Computed values

zinc blende ZnS by GGA-PBEsol -> CBM effective mass 0.17 m0 [measured: electron mass 0.2 m_e (infrared cyclotron resonance in pulsed fields)]
CaC2-I (I4/mmm) by PET-MAD-S 1.6 (machine-learned potential) -> mean atomic volume 16.2 Å³ per atom [measured: CaC2 (P-1): volume 16.32 Å³/atom (diffraction)]
rock salt rubidium fluoride (Fm-3m, cubic) by GGA-PBE -> VRH shear modulus G 13.32 GPa, modulus of elasticity (Hill average) 33.97 GPa, C11 50.28 GPa, C12 12.64 GPa, C44 10.53 GPa [measured: shear modulus 12.84 GPa (rock salt, 295 K, Hill average of single-crystal constants, ultrasonic pulse), Young's modulus 33.35 GPa (NaCl structure, polycrystal, 298 K, Voigt-Reuss-Hill average of single-crystal constants, from single-crystal elastic constants), C11 55.09 GPa (NaCl type, single crystal, 300 K, adiabatic), C12 14 GPa (295 K), C44 9.3 GPa (295 K)]
SrGaSiH (P3m1) by LDA -> mean atomic volume 17.4 Å³ per atom [measured: volume 19.00 Å³/atom (diffraction)]